Calculated properties

According to DFT-PBEsol, Sc$_{2}$InAlN$_{4}$ (#10) has a calculated max. energy gap near E$_{F}$ of 1.391 eV and a calculated gap between the highest occupied and lowest unoccupied levels of 1.391 eV.

At the DFT-PBE level, a neutral Nb vacancy (site 1 of 2) in Ta2Nb3N5 (P-6m2) (40-atom cell) shows a DOS within ~0.4 eV of E$_{F}$ of 0.235 states/eV per atom.

At the AM05 level, SnSiGe2 (Pmm2) shows a volume per atom of 25.1 Å³/atom.

According to DFT-PBEsol, Ti substituting for In in CuPt-ordered InGaP2 (R3m) (1 in 7) has a unit cell dimension a of 3.972 angstrom, a c-axis lattice parameter of 19.71 angstrom, an average distance from the impurity site to the 4 nearest atoms of 2.388 angstrom and a relative change in mean atomic volume of -1.127 %.

According to DFT-r2SCAN, the (11$\bar{2}$0) facet of TiP-type HfAs (#194) (3.8 Å thick film) has a vacuum work function of 4.63 eV.

At the DFT-r2SCAN level, Ba on the Y site in LaYO$_{3}$ (#155) (1 of 6 replaced) shows a calculated max. energy gap near E$_{F}$ of 4.380 eV and a calculated gap between the highest occupied and lowest unoccupied levels of 0.000 eV.

At the DFT-PBE level, the (010) facet of TiRuO$_{4}$ (#65) (6.7 Å thick film) shows a vacuum work function of 5.77 eV.

At the optB88-vdW level, the (010) surface of TiAl2 (Cmmm) (6.0 Å film) shows a vacuum work function of 4.53 eV.

According to DFT (LDA), Cd$_{2}$SnSe$_{3}$ (#164) (remark: doubtful) has a DOS within ~0.4 eV of E$_{F}$ of 0.104 states/eV per atom.

At the PET-OMat-S+D3(BJ) (machine-learned potential) level, Hf$_{3}$S$_{4}$Se$_{2}$ (#12) shows an incompressibility of 40 GPa.

According to DFT-r2SCAN, the (110) facet of rocksalt InN (6.6 Å thick film) has a vacuum work function of 4.57 eV.

According to DFT-r2SCAN, the (100) facet of KAgSb$_{2}$S$_{4}$ (#5) (13.6 Å thick film) has an ionisation energy of 5.04 eV.

At the DFT (LDA) level, the (11$\bar{2}$0) facet of R8 Ge (#148) (7.5-Å-thick slab passivated with hydrogen) shows an ionisation energy of 4.35 eV.

At the revPBE level, the neutral Y vacancy in YMgBiSb (#129) (32-atom cell, chemical potentials of the pure elements) (remark: doubtful: it includes the strain energy of another functional's geometry) shows a defect formation enthalpy ΔH$_{f}$ of 1.10 eV.

At the RPBE level, a nanosheet of Zr$_{4}$Te$_{3}$SSe$_{4}$ (remark: doubtful: it includes the strain energy of another functional's geometry) shows an E$_{mix}$ (reference: ZrSSe and ZrTeSe sheets of the same type) of 3.332 meV/atom.

At the PBE+D3(BJ) level, In$_{4}$Te$_{2}$SeS (#6) shows a volume per atom of 31.6 Å³/atom.

At the DFT-r2SCAN level, rocksalt PbTe (#225) shows a volume per atom of 34.9 Å³/atom. As measured, it has a volume of 33.73 Å³/atom (diffraction).

According to PET-OMAD-S (machine-learned potential), Pb$_{4}$Te$_{3}$S (#221) has a volume per atom of 31.8 Å³/atom.

According to WC, a neutral S antisite on the Se site in LiCrSSe (#160) (simulation box of 28 atoms) has a cell spin magnetic moment of 21 μ_B and a maximum atom-resolved spin moment of 2.779 μ_B.

At the DFT-PBE level, a neutral Ti vacancy (12-fold site) in Ti2CSi (Pmm2) (under +0.8% of biaxial strain in the (001) plane (on the ordered crystal's own axes), 32-atom cell, from the pure elements) (remark: doubtful: it includes the strain energy of another functional's geometry) shows a defect formation enthalpy ΔH$_{f}$ of 2.25 eV.

According to DFT (LDA), W on the Nb site in schiavinatoite (BNbO$_{4}$) (1 of 6 replaced) has a unit cell dimension a of 6.190 angstrom, a c-axis lattice parameter of 5.427 angstrom, an average distance from the impurity site to the 8 nearest atoms of 2.037 angstrom and a relative change in mean atomic volume of 0.128 %.

According to PBEsol+D3(BJ), a neutral Li interstitial in wurtzite ZnS (P63mc) (36-atom cell) (remark: doubtful) has a cell spin magnetic moment of 0.000 μ_B and a maximum atom-resolved spin moment of 0.000 μ_B.

According to DFT-PBEsol, Al$_{3}$InN$_{4}$ (#221) has a volume per atom of 9.6 Å³/atom.

At the DFT-PBEsol level, the (111) facet of alpha-Sn (#227) (11.3-Å-thick slab passivated with hydrogen) shows an EA of 4.45 eV.

According to DFT-PBE, the (111) facet of CaF2-type CoSi$_{2}$ (18.6 Å thick film) has a vacuum work function of 5.10 eV. Experiment gives CoSi2 (Fm-3m) a work function of 4.62 eV (polycrystal).

According to MACE-MPA-0 (machine-learned potential), a neutral Te antisite on the Ga site in a sheet of GaTe (in-plane biaxial strain ε = +2.4%, 36-atom cell, Te-rich limit) has a defect formation enthalpy ΔH$_{f}$ of 1.02 eV.

According to DFT-PBE, the (11-20) surface of SnCdTe2 (R-3m) (4.5 Å film) has a surface energy per unit area of 0.10 J/m^2.

According to DFT-PBE, the (010) facet of TiRe (#65) (4.6 Å thick film) has an average nearest-neighbor distance ⟨d$_{NN}$⟩ of 2.598 angstrom, a z$_{max}$ − z$_{min}$ of the slab's atomic positions of 2.330 angstrom and a separation of the closest pair of atoms of 2.532 angstrom.

At the GFN1-xTB (tight binding) level, B1 GeC shows a volume per atom of 10.6 Å³/atom.

At the WC level, a neutral Ti antisite on the Ru site in B2 TiRu (simulation box of 32 atoms) shows a DOS within ~0.4 eV of E$_{F}$ of 0.484 states/eV per atom.

At the MACE-MPA-0 (machine-learned potential) level, the (001) surface of ZrTi2N3 (Immm) (13.9 Å film) shows a surface energy per unit area of 2.69 J/m^2.

According to DFT-PBE, the neutral Nb vacancy (next to 2 C and 4 N) in Ti$_{2}$NbCN$_{2}$ (#38) (simulation box of 24 atoms) has a DOS within ~0.4 eV of E$_{F}$ of 0.354 states/eV per atom.